{"compound": "W2S3Se", "space_group": "P-3m1", "system": "P-3m1 order with 5% unlike pairs", "method": "PBE+D3(BJ)", "calculated band gap [eV]": 0.70}
{"compound": "Zr2N2S", "space_group": "P63/mmc", "system": "+1.5% uniaxial strain along [1-100]", "method": "HSE06@PBE", "calculated band gap [eV]": 1.65, "experiment": "Zr2N2S (P63/mmc): optical gap = 2.9 eV (film, nanostructure, 99 nm, ellipsometry)"}
{"compound": "Hg6PAs3", "space_group": "R-3m", "method": "HSE06", "calculated band gap [eV]": 0.00}
{"compound": "Pd2Cu2InSnBi2", "space_group": "P3m1", "system": "+1.12% shear strain between [1-100] and [0001]", "method": "LDA", "calculated band gap [eV]": 0.00}